First-principles data

Q: What does vdW-DF2 give for ZrSnS3 [Pnma]?
A: The unit-cell edge length a is 9.732 Å, the lattice parameter b is 3.864 Å and the c-axis lattice parameter is 14.266 Å.
As measured, it has a = 9.188, b = 3.717, c = 13.839 Å (295 K, diffraction, on the paper's own axes).

Q: What does optB86b-vdW give for PdZr [Cmcm]?
A: The unit-cell edge length a is 3.347 Å, the lattice parameter b is 10.343 Å and the c-axis lattice parameter is 4.352 Å.

Q: What does revPBE give for InF3 [R-3c]?
A: The unit-cell edge length a is 5.753 Å and the c-axis lattice parameter is 14.645 Å.
Experimentally, it has a = 5.41, c = 14.377 Å (diffraction).

Task: estimate the r2SCAN+D4 result for ZrRb2F6 [P-3m1].
Answer: unit-cell edge length a 6.107 Å and c-axis lattice parameter 4.748 Å
Experimentally, it has a = 6.16, c = 4.82 Å (diffraction).